compound; space group; functional; result; experimental value
intermetallic Ba2Pt4Sn3Bi; P-4m2; r²SCAN; electronic density of states at the Fermi level N(EF) 0.53 per eV per atom; -
rubidium tungsten chloride (Rb3W2Cl9); P6_3/mmc; HSE06; calculated minimum direct band gap 3.18 eV; -
calcite-type manganese(II) carbonate; -; r²SCAN+U; "elastic constant C11 216 GPa; elastic constant C12 91.8 GPa; elastic constant C13 74.1 GPa; elastic constant C33 125 GPa; elastic constant C44 42.8 GPa; elastic constant C14 17.5 GPa"; C11 224 GPa (Brillouin scattering), C12 93 GPa (Brillouin scattering), C13 76 GPa (Brillouin scattering), C33 133 GPa (Brillouin scattering), C44 44.5 GPa (Brillouin scattering)
vanadium tungsten phosphide (VWP4); Cm; r²SCAN; average on-site plus induced spin moment μs per V 0.57 μ_B; -
Y3RhPt2GaSn2; Amm2; r²SCAN; "shear modulus μ 48.4 GPa; elastic modulus (E) 128 GPa; Poisson's ratio ν 0.32; theoretical density 9.51 g/cm³; modulus of hydrostatic compression 117 GPa; universal anisotropy factor AU 0.77"; -
CaLa2PtAl3Ge2; Amm2; r²SCAN; "3p-projected electron count per Al site in the occupied bands 2.1; occupied Al 3p band center relative to the Fermi level -3.35 eV; 4s-projected electron count per Ge site in the occupied bands 1.4; occupied Ge 4s band center relative to the Fermi level -8.60 eV; 4p-projected electron count per Ge site in the occupied bands 3.0; occupied Ge 4p band center relative to the Fermi level -2.44 eV"; -
barium bismuth scandium sulfide (Ba2BiScS5); Cmc2_1; r²SCAN+SOC; "SOC-induced valence-band spin splitting 3 meV; conduction-band spin splitting 74 meV; conduction-band spin-splitting coefficient α 0.45 eV Å"; -
MnPtGe; P-6m2; r²SCAN; "bare conduction-electron plasma energy Ep 5.55 eV; lowest bulk plasmon energy 14.36 eV; αs (opaque sample) 42 %; light transmittance τv of a 10 nm layer 23 %; bandwidth of hyperbolic dispersion 0.00 eV; avg. Im ε_inter for λ from 800 to 2500 nm 26"; -